Al₂Au₂S₃Te in C2 | SCAN | hole conductivity effective mass (directional harmonic mean): 0.564 m0
GeBiSbSe4 in Pm, Pm order with 67% unlike pairs | r2SCAN | calculated band-gap energy: 0.31 eV
C₆H₁₄O₅ in C2, under 6 GPa | r2SCAN+D3(BJ) | average volume per atom: 6.3 Å³ per atom; vs expt.: C6H14O5 (C2) at ambient pressure: volume 7.92 Å³/atom (296 K, diffraction)
SiZr₃SnO₁₀ in R3m | PBEsol | electron band mass: 1.12 m0
Pt₂MnSc in P4/mmm, (001) plane strained biaxially by -3.6% | WC (remark: doubtful) | magnetocrystalline anisotropy energy (positive for an easy axis): 0.518 meV atom⁻¹
W2VCo2Si4 in P3m1 | HSE06 | average volume per atom: 14.3 Å³ per atom
NiAg3 in P63/mmc | r2SCAN | D_calc: 10.20 g cm⁻³ | nearest-neighbor distance averaged over all atoms: 2.757 Å | length of lattice vector a: 5.611 Å | lattice constant c: 4.564 Å | average Ni-site bond length (12 nearest neighbors): 2.793 Å
BiRu₂O₆ in P3̄1m, (0001) plane strained biaxially by +2% | LAK (remark: doubtful: the average over energy may be far from the value at the Fermi level itself, and can even change the other way) | electronic density of states near the Fermi level (within about 0.2 eV): 0.758 states/eV per atom
C₅H₈Te₃ in C2/c, under 4 GPa | rVV10 | electron band mass: 0.41 m0
Ga₈AsP₃Sb₄ in C2, using the Al₈AsP₃Sb₄ cell parameters | SOGGA11 | calculated direct band gap: 0.720 eV
ZnO in P3m1, +2.4% [112̄0] uniaxial strain, lateral dimensions fixed | PBEsol | strong-absorption onset (α = 10 μm⁻¹): 2.470 eV | power reflection coefficient at 589 nm: 14.08 % | refractive index at a wavelength of 589 nm: 2.095 | imaginary refractive index (589 nm): 0.418 | refractive index at a wavelength of 193 nm: 2.031 | imaginary refractive index (193 nm): 0.638; vs expt.: unstrained ZnO (wurtzite, P63mc): refractive index 2 (300 K)
NiRu₂Mo in P4/mmm | HSE12 | average volume per atom: 12.9 Å³ per atom
BiNiBa₄O₈ in Cmmm, +4.5% uniaxial deformation along [001] | TM | calculated band-gap energy: 0.00 eV
cubic perovskite MnKCl₃ | HSE06 | length of lattice vector a: 5.040 Å | D_calc: 2.599 g cm⁻³ | nearest-neighbor distance averaged over all atoms: 2.729 Å | minimum first-shell distance around Cl: 2.520 Å | longest Cl bond length in the first coordination shell: 2.520 Å; vs expt.: MnKCl3 (tetragonal perovskite): density 2.67 g/cm³ (flotation in toluene)
SbOCl₃ in C2/m | HSE06+D3(BJ) | calculated direct band gap: 2.973 eV
TiCdN₂ in I4̄2d | DD-RSH-CAM | calculated direct band gap: 3.935 eV
orthorhombic I | HSE06+D3 | average volume per atom: 45.6 Å³ per atom; vs expt.: volume 42.63 Å³/atom (diffraction)
Ag₅Pd₄ in Immm, using the Pd₄Cu₅ cell parameters | PBEsol | calculated band-gap energy: 0.00 eV
SrBaCs₂Te₂F₂ in P4mm, under 6 GPa | evGW0@PBEsol | calculated direct band gap: 2.407 eV
CoFeTiGe in F4̄3m, using the CrFeCoGe cell parameters | r2SCAN | Debye temperature from elastic wave velocities: 504.7 K
Ru₂ZrSi₃ in I4/mmm | PBEsol | electronic density of states near the Fermi level (within about 0.4 eV): 0.716 states/eV per atom
B20 MnSi in P2₁3, (110) plane strained biaxially by +1% | OFR2 | electronic density of states near the Fermi level (within about 0.2 eV): 0.482 states/eV per atom | spin polarisation near the Fermi level: -77.06 % | largest local spin magnetic moment μ_spin: 1.107 Bohr magnetons; vs expt.: unstrained MnSi (cubic B20, P213): ordered moment 0.4 μB (for Mn, 0 K)
InFeY in C2/m | r2SCAN | net magnetic moment μ: 0.39 Bohr magnetons per atom
Pt3AgCd2 in P4/mmm | r2SCAN | power reflection coefficient at 589 nm: 56.78 % | refractive index at a wavelength of 589 nm: 2.416 | imaginary refractive index (589 nm): 3.270 | refractive index at a wavelength of 193 nm: 1.345 | imaginary refractive index (193 nm): 1.648